PET-MAD-S 1.6 (machine-learned potential) run on NbTaTi₂Si₄ [No. 25] finished: modulus of rigidity (Hill average) = 66.57 GPa, modulus of elasticity (Hill average) = 173.4 GPa, polycrystalline Poisson's ratio ν (Hill average) = 0.302, polycrystalline longitudinal sound velocity = 5.982 km/s, transverse acoustic velocity vT in polycrystalline form = 3.185 km/s, θD from elastic constants = 427.3 K
MACE-MPA-0 (machine-learned potential) run on Fe5CoPtNi [P4/mmm] finished: modulus of rigidity (Hill average) = 59.38 GPa, modulus of elasticity (Hill average) = 159.6 GPa, elastic stiffness c11 = 210.6 GPa, elastic stiffness c12 = 124.1 GPa, elastic stiffness c13 = 165.5 GPa, elastic stiffness c33 = 224.6 GPa
MACE-MPA-0 (machine-learned potential) run on B2 PdIn finished: modulus of rigidity (Hill average) = 23.69 GPa, modulus of elasticity (Hill average) = 66.07 GPa, elastic stiffness c11 = 116.9 GPa, elastic stiffness c12 = 98.41 GPa, elastic stiffness c44 = 43.61 GPa, polycrystalline Poisson's ratio ν (Hill average) = 0.395
PET-MAD-S 1.6 (machine-learned potential) run on Hf₃W₃Sb₂ [No. 155] finished: modulus of rigidity (Hill average) = 77.34 GPa, modulus of elasticity (Hill average) = 201.8 GPa, elastic stiffness c11 = 276.5 GPa, elastic stiffness c12 = 119.0 GPa, elastic stiffness c13 = 126.4 GPa, elastic stiffness c33 = 253.4 GPa
PET-OMat-S (machine-learned potential) run on ordered Zn₀.₈₇₅Mg₀.₁₂₅ [No. 187] finished: modulus of rigidity (Hill average) = 22.37 GPa, modulus of elasticity (Hill average) = 60.15 GPa, elastic stiffness c11 = 88.92 GPa, elastic stiffness c12 = 42.82 GPa, elastic stiffness c13 = 57.89 GPa, elastic stiffness c33 = 88.72 GPa
PBE run on cubic lead titanium oxide [No. 221] finished: modulus of rigidity (Hill average) = 91.90 GPa, modulus of elasticity (Hill average) = 234.5 GPa, elastic stiffness c11 = 284.2 GPa, elastic stiffness c12 = 119.2 GPa, elastic stiffness c44 = 98.79 GPa [lab value: C11 234 GPa (cubic paraelectric, 783 K), C44 62 GPa (cubic paraelectric, 783 K); PbTiO3 (P4mm): Young's modulus 81 GPa (298 K)]
MACE-MPA-0 (machine-learned potential) run on ZrGeSi2O8 [Pm] finished: modulus of rigidity (Hill average) = 136.3 GPa, modulus of elasticity (Hill average) = 341.7 GPa
PET-OMAD-S (machine-learned potential) run on M-type lutetium tantalate finished: modulus of rigidity (Hill average) = 63.82 GPa, modulus of elasticity (Hill average) = 165.9 GPa, polycrystalline Poisson's ratio ν (Hill average) = 0.300, polycrystalline longitudinal sound velocity = 4.763 km/s, transverse acoustic velocity vT in polycrystalline form = 2.546 km/s, θD from elastic constants = 371.9 K
PET-OMat-S (machine-learned potential) run on Zn₃B₂Ge₃C₂ [No. 187] finished: modulus of rigidity (Hill average) = 40.29 GPa, modulus of elasticity (Hill average) = 106.7 GPa, elastic stiffness c11 = 197.6 GPa, elastic stiffness c12 = 86.44 GPa, elastic stiffness c13 = 67.49 GPa, elastic stiffness c33 = 115.4 GPa
r2SCAN run on cubic hafnium dioxide [No. 225] finished: modulus of rigidity (Hill average) = 126.2 GPa, modulus of elasticity (Hill average) = 328.8 GPa, elastic stiffness c12 = 107.8 GPa, elastic stiffness c44 = 75.47 GPa, polycrystalline Poisson's ratio ν (Hill average) = 0.303 [lab value: HfO2 (P21/c): shear modulus 109.2 GPa (powder, sonic resonance at room temperature); HfO2 (monoclinic, P21/c): Young's modulus 240 GPa (298 K); HfO2 (phase not stated): Poisson's ratio 0.2]
SevenNet-l3i5+D3(BJ) (machine-learned potential) run on lithium metaarsenite [No. 166] finished: modulus of rigidity (Hill average) = 44.51 GPa, modulus of elasticity (Hill average) = 120.4 GPa, elastic stiffness c11 = 195.9 GPa, elastic stiffness c12 = 121.6 GPa, elastic stiffness c13 = 101.3 GPa, elastic stiffness c33 = 190.5 GPa
PET-OMat-S (machine-learned potential) run on CrNbVN₃ [No. 189] finished: modulus of rigidity (Hill average) = 129.7 GPa, modulus of elasticity (Hill average) = 335.9 GPa, max. Γ phonon freq. (computed cell) = 668.5 cm⁻¹, energy difference ΔE with respect to the P6̄ ordered configuration = -5.356 meV per atom, polycrystalline Poisson's ratio ν (Hill average) = 0.295, polycrystalline longitudinal sound velocity = 8.261 km/s
SevenNet-l3i5 (machine-learned potential) run on Sc2MgO4 [R3m] finished: modulus of rigidity (Hill average) = 57.45 GPa, modulus of elasticity (Hill average) = 151.9 GPa, elastic stiffness c11 = 242.1 GPa, elastic stiffness c12 = 143.9 GPa, elastic stiffness c13 = 86.69 GPa, elastic stiffness c33 = 190.8 GPa
r2SCAN run on palladium ditelluride [No. 205] finished: modulus of rigidity (Hill average) = 24.62 GPa, modulus of elasticity (Hill average) = 66.63 GPa, elastic stiffness c11 = 106.0 GPa, elastic stiffness c12 = 60.45 GPa, elastic stiffness c44 = 25.92 GPa, polycrystalline Poisson's ratio ν (Hill average) = 0.353
PET-OMat-S (machine-learned potential) run on ThZn₂ [No. 191] finished: modulus of rigidity (Hill average) = 35.94 GPa, modulus of elasticity (Hill average) = 92.51 GPa, elastic stiffness c11 = 135.4 GPa, elastic stiffness c12 = 47.23 GPa, elastic stiffness c13 = 54.00 GPa, elastic stiffness c33 = 84.55 GPa
MACE-MPA-0 (machine-learned potential) run on KFeSSe [No. 9] (remark: not the ground state) finished: modulus of rigidity (Hill average) = 7.42 GPa, modulus of elasticity (Hill average) = 19.66 GPa